Experiment gives HfS2 (1T, P-3m1) a highest zone-centre phonon of 340.2 cm⁻¹ (300 K, Raman scattering). r2SCAN+rVV10 gives HfS2 (R-3m) (remark: without LO-TO splitting) a highest Γ-point phonon frequency of 335 1/cm.

r²SCAN gives orthorhombic BeN₂Si (Pna2₁) a mean vibrational wavenumber of the Be sublattice of 617 1/cm, a mean vibrational wavenumber of the Si sublattice of 546 1/cm and a mean vibrational wavenumber of the N sublattice of 682 1/cm.

r²SCAN predicts that InPPd₅ (P4/mmm) has a root-mean-square displacement of Pd along one axis at 0 K of 0.036 Å, a root-mean-square displacement of In along one axis at 0 K of 0.036 Å and a root-mean-square displacement of P along one axis at 0 K of 0.046 Å.

HSE06+SOC gives holes in In₂S₄Te (I4/m) a maximum S²σ/τ at 300 K of 27 ×10¹⁰ W/(m K² s), a maximum S²σ/τ at 600 K of 32 ×10¹⁰ W/(m K² s) and a maximum S²σ/τ at 900 K of 30 ×10¹⁰ W/(m K² s).